formula & symmetry & system & method & remark & maximum zone-center phonon frequency (no LO-TO splitting) [cm-1] & experimental value \\
\hline
CsGaCdBr$_6$ & P312 & cell parameters taken from CsScCdBr$_6$ & DFT-HSE06 & without LO-TO splitting & 192 & - \\
VMo$_3$ & P4/mmm & - & DFT-HSE06 & without LO-TO splitting & 300 & - \\
AgSn$_2$Br$_5$ & C2/c & - & DFT-r2SCAN & without LO-TO splitting & 176 & - \\
Sc$_2$AuZn & P4/mmm & - & MACE-MPA-0 (machine-learned potential) & without LO-TO splitting & 179 & - \\
Sr$_2$InO$_3$F & P4/nmm & - & SevenNet-0 (machine-learned potential) & without LO-TO splitting & 608 & - \\
GaNbO4 & Cmcm & - & DFT-r2SCAN & without LO-TO splitting & 916 & - \\
TiFeCoSi & F-43m & (001) plane strained biaxially by -0.75% & DFT-PBEsol & without LO-TO splitting & 345 & - \\
CaZr$_2$TeO$_8$ & Cmmm & - & DFT-PBEsol & without LO-TO splitting & 770 & - \\
CsRbGeBr4 & I4mm & - & MACE-MPA-0+D3(BJ) (machine-learned potential) & without LO-TO splitting & 124 & - \\
NOCl & P2$_1$/c & - & PET-MAD-S 1.6+D3(BJ) (machine-learned potential) & without LO-TO splitting & 2073 & - \\
Hf$_3$V$_3$C$_2$N$_4$ & P3m1 & - & DFT-PBEsol & without LO-TO splitting & 663 & - \\
PbTiO3 & P21/m & -3% biaxial strain in the (100) plane & DFT-PBEsol & without LO-TO splitting & 805 & unstrained PbTiO3 (tetragonal, P4mm): highest zone-centre phonon = 794 cm⁻¹ (single crystal, A1(LO3) mode, Raman) \\
Cd$_5$S$_3$Se$_2$ & R-3m & - & PET-MAD-S 1.6 (machine-learned potential) & without LO-TO splitting & 272 & - \\
CaPdF$_5$ & C2/c & - & DFT-PBEsol & without LO-TO splitting & 592 & - \\
Ca$_3$Ag$_2$Zn & Cmmm & - & DFT-PBEsol & without LO-TO splitting & 183 & - \\
LiAgGa2S4 & I-42m & - & DFT-PBEsol & without LO-TO splitting & 406 & - \\
SnBi$_2$Te$_4$ & R-3m & - & rVV10 & without LO-TO splitting & 131 & highest zone-centre phonon = 131 cm⁻¹ (single crystal, Raman at 514 nm) \\
Y$_2$ScRh$_3$Ni$_3$In$_3$ & Imm2 & - & PET-OMAD-S (machine-learned potential) & without LO-TO splitting & 234 & - \\
Sr$_3$BaS$_4$ & P4/mmm & - & MACE-MPA-0+D3(BJ) (machine-learned potential) & without LO-TO splitting & 250 & - \\
1T-TiS$_2$ & - & -1% uniaxial deformation along [11-20] & rVV10 & without LO-TO splitting & 352 & - \\
In$_4$Al$_2$PSb$_5$ & P3m1 & - & DFT-r2SCAN & without LO-TO splitting & 336 & - \\
TiSi$_3$C$_4$ & Pmm2 & (001) plane strained biaxially by -0.5% & DFT-r2SCAN & without LO-TO splitting & 847 & - \\
Mg$_2$HgZn$_2$Se$_5$ & I-4m2 & under 1.5 GPa & DFT-r2SCAN & without LO-TO splitting & 344 & - \\
CaPd$_2$Ga$_3$ & P6/mmm & - & DFT-HSE06 & without LO-TO splitting & 253 & - \\